PbN₃Br in P2₁/m, constrained to the PbN₃Cl lattice by GW (G0W0 from r2SCAN) -> calculated bandgap 4.2 eV
boron antimonide in P4₂/mnm, +3.6% [110]/[001] shear strain by PET-OMAD-S (machine-learned potential) -> elastic strain energy 4.303 meV per atom, shear stress 2.065 GPa
MgZr₃Ir₂NiIn₂ in Amm2 by r2SCAN+rVV10 -> density of electronic states g(E) within roughly 0.2 eV on either side of the Fermi level 0.568 states/eV per atom
LaSi₄C₄ in P-6m2 by N12 -> formation energy from the elements 0.2 eV atom⁻¹
RbAlBiH in R3m by DFT-HSE06 -> calculated bandgap 1.3 eV
Ni4Cu3 in I4/mmm by DFT-PBEsol -> softest optical mode frequency at q = 0 (negative if unstable) 128.5 cm-1
Pt5Sn2 in P4/mmm, -1% uniaxial strain along [110] by DFT-PBEsol -> volume per atom 17 Å^3/atom
C₁₈H₁₂N₄ in P-1 by rVV10 -> volume per atom 11 Å^3/atom; vs expt.: volume = 11.19 Å³/atom (295 K, diffraction)